First-principles data

Crystal & Symmetry & Theory & Remark & B/G ratio & Speed of sound (longitudinal) [km s⁻¹] & Transverse acoustic velocity [km s⁻¹] & Average sound velocity [km s⁻¹] & Characteristic Debye temperature Θ [K] & Minimum lattice thermal conductivity κ$_{min}$ [W/(m K)] & experimental value \\
\hline
hexagonal Zr$_{6}$RuBi$_{2}$ & P$\bar{6}$2m, #189 & r2SCAN meta-GGA & metallic, and in good metals electrons carry most of the heat & 2.05 & 4.62 & 2.51 & 2.80 & 295 & 0.67 & - \\
β-hafnium nitride chloride & - & r2SCAN+rVV10 & - & 2.14 & 3.57 & 1.91 & 2.14 & 248 & 0.62 & - \\
triclinic C$_{12}$H$_{7}$BrN$_{2}$O$_{2}$S & P$\bar{1}$, #2 & r2SCAN+rVV10 & - & 2.24 & 3.30 & 1.74 & 1.95 & 259 & 0.75 & - \\
orthorhombic LuRuB$_{2}$ & Pnma, #62 & r2SCAN meta-GGA & metallic, and in good metals electrons carry most of the heat & 1.65 & 5.98 & 3.46 & 3.84 & 501 & 1.4 & Debye temperature = 487 K (from the low-temperature heat capacity) \\
cubic Cs$_{2}$RbCoH$_{6}$ & Fm$\bar{3}$m, #225 & r2SCAN meta-GGA & - & 1.67 & 3.25 & 1.87 & 2.08 & 241 & 0.59 & - \\
monoclinic Sc$_{5}$Ni & C2/m, #12 & r2SCAN meta-GGA & metallic, and in good metals electrons carry most of the heat & 1.77 & 5.58 & 3.17 & 3.52 & 375 & 0.85 & - \\
monoclinic sodium yttrium chloride & P2$_{1}$/c, #14 & r2SCAN+rVV10 & - & 2.10 & 4.01 & 2.16 & 2.42 & 248 & 0.55 & - \\
tetragonal Sr$_{4}$Au$_{2}$N & I4/mmm, #139 & r2SCAN meta-GGA & metallic, and in good metals electrons carry most of the heat & 2.15 & 3.25 & 1.74 & 1.95 & 188 & 0.39 & - \\
tetragonal FePd$_{5}$Te & P4/mmm, #123 & r2SCAN meta-GGA & metallic, and in good metals electrons carry most of the heat & 2.94 & 4.55 & 2.20 & 2.47 & 288 & 0.76 & - \\
monoclinic BaMo$_{3}$O$_{10}$ (barium trimolybdate) & P2$_{1}$/c, #14 & r2SCAN meta-GGA & - & 1.65 & 4.28 & 2.48 & 2.75 & 341 & 0.89 & - \\
Ba2Ag3Zn4Ga & P-4m2 & r2SCAN meta-GGA & metallic, and in good metals electrons carry most of the heat & 4.87 & 3.10 & 1.25 & 1.41 & 148 & 0.38 & - \\
CuAgZn5 & P4/mmm & r2SCAN meta-GGA & metallic, and in good metals electrons carry most of the heat & 2.68 & 4.31 & 2.15 & 2.41 & 291 & 0.79 & - \\